Computed values

Crystal  Symmetry  Case  Functional  Remark  net spin moment [μB per atom]  observed
MnP (manganese phosphide)  Pnma  -  PBEsol  -  0.6  saturation moment per atom 0.6 μB
FeSe (iron selenide)  -  (10-10)-oriented slab, roughly 10 Å in thickness, outermost Se sites occupied by Te  LDA  -  1.0  -
B20-type manganese monogermanide (001)  -  t_film = 9.2 Å  RPBE  -  0.8  -
TaCo3  -  (0001) film, about 10 Å thick, with Ag for the outermost Co  PBE  -  0.1  -
Co3Ru4  R-3m  -  r2SCAN  -  1.0  -
Fe2CoPt  Cmcm  -  PBEsol  -  1.8  -
L12 Fe3Pt  Pm-3m  (111) surface, 8.6 Å film  PBE  -  2.2  -
L10 FePt  P4/mmm  (110) surface, 9.5 Å film  PBEsol  -  1.7  -
SrRuO3  I4/mcm  -  r2SCAN  -  0.4  SrRuO3 (orthorhombic distorted perovskite (GdFeO3 type), Pnma): saturation moment per atom 0.28 μB (high-field magnetization)
CoMnP  Pnma  -  PBEsol  -  1.0  saturation moment per atom 1 μB (approximate)
L10 FeNi (110)  -  t_film = 5.2 Å  r2SCAN  doubtful: the k-mesh, or the interpolation on it, may be too coarse  1.9  -
Heusler Co2FeGe (110)  Fm-3m  t_film = 8.1 Å  PBEsol  -  1.3  -
CrNbSe4  -  nanosheet  PW91  -  0.4  -
NiPt  R-3m  (11-20) surface, 5.4 Å film  PBEsol  -  0.6  -
CoNiPd6  P4/mmm  -  r2SCAN  -  0.6  -
CoCu  P2/m  (001) surface, 12.1 Å film  PBEsol  -  0.8  -
Ba2RuNbO6  P4/mmm  -  PBEsol  -  0.1  -
CrF2 (chromium(II) fluoride)  P21/c  (001) slab, t_film = 9.4 Å  r2SCAN  -  1.3  -
Ni3Fe  -  (111) film, about 8 Å thick  PBE  -  1.2  -
Co6Ge3Si3Ti  P3m1  -  rSCAN  -  0.1  -
Co2FeNi4 (11-20)  R-3m  t_film = 6.1 Å  PBEsol  -  1.3  -
hexagonal MnNiGe  P63/mmc  (11-20) surface, 6.1 Å film  LDA  -  1.2  -
MnBi (manganese bismuth)  -  (10-10)-oriented slab, roughly 11 Å in thickness, outermost Bi sites occupied by P  PBE  -  1.8  -
Cu (copper)  -  (0001)-oriented slab, roughly 10 Å in thickness, outermost Cu sites occupied by Co  PBEsol  -  0.7  -
KNi2O4Rb3  Amm2  -  mBJ  -  0.4  -
RhCoPt2  C2/m  (010) surface, 6.7 Å film  PBEsol  -  0.8  -
S4SnV  C2/m  nanosheet, 2 monolayers  PBE+D3(BJ)  doubtful: the cells may differ in a second way, such as a distortion that only some of them made, so their differences needn't come from the stated change  0.1  -
Co2Fe3Ni  Cmmm  -  PBEsol  -  2.0  -
Fe2Ni3  C2/m  -  LDA  -  1.4  Fe0.4Ni0.6 (alloy, Fm-3m): saturation moment per atom 1.45 μB
Co2FeP2W (100)  Pmn21  t_film = 5.4 Å  PBE  -  0.2  -
TiVO4  Pmn21  (010) surface, 7.4 Å film  PBE  -  0.2  -
AlO3Ti  R3c  -  r2SCAN  -  0.2  -